DFT results

Task: estimate the PBEsol result for BeAl2Te3Se (P1).
Answer: softest optical mode frequency at q = 0 (negative if unstable) 72.73 1/cm, mean high-frequency relative permittivity 8.003 and direction-averaged n(0) 2.829

Task: estimate the PBEsol result for NbAlSn2O6 (Pmm2) (remark: doubtful: it relaxed to a cell whose proportions differ from the given one's by over 8%).
Answer: softest optical mode frequency at q = 0 (negative if unstable) -107.1 1/cm, mean high-frequency relative permittivity 6.990 and direction-averaged n(0) 2.644

Q: What does SCAN give for La2Ir2Cu (Immm)?
A: The N(E) within ~0.2 eV of E_F is 0.554 states/eV per atom.

Q: What does PBEsol give for SrB2S4 (Cccm)?
A: The static relative permittivity is 8.3.

Task: estimate the LDA result for In2Ca2S5 (P-3m1).
Answer: E_f -1.38 eV/atom

Task: estimate the HSE06 result for GaNaAs (C2/m) (at 6 gigapascals).
Answer: a 9.545 Å, b-axis length 3.860 Å, c 6.830 Å, ρ_calc 4.505 g/cc, mean nearest-neighbour (NN) spacing 2.576 Å and shortest Na–neighbor distance in the first coordination shell 2.800 Å

Q: What does r2SCAN give for Sr2LuPO6 (Fm-3m)?
A: The E_f is -3.09 eV/atom.

Q: What does rSCAN give for Ga2S2Se (Cc) (biaxial ε_∥ = -1%, (001) plane)?
A: The calculated smallest valence-to-conduction band gap at the same k-point is 2.128 eV.

Q: What does r2SCAN give for HgCd3STe3 (P3m1) ([11-20] axis strained uniaxially by -1.5%) (remark: without LO-TO splitting)?
A: The top zone-centre optical mode is 265 1/cm.

Task: estimate the PBEsol result for CsNCO (R3m).
Answer: E_f -1.02 eV/atom

Task: estimate the HSE06 result for PbZnP2 (I-42d) (biaxial ε_∥ = +2%, (001) plane).
Answer: atomic volume 24.4 A^3/atom

Task: estimate the r²SCAN+D3(BJ) result for fcc Ir (Fm-3m).
Answer: calculated energy band gap 0.00 eV
Experimentally, Ir (Fm-3m) has a band gap of 0 eV (a metal, no gap).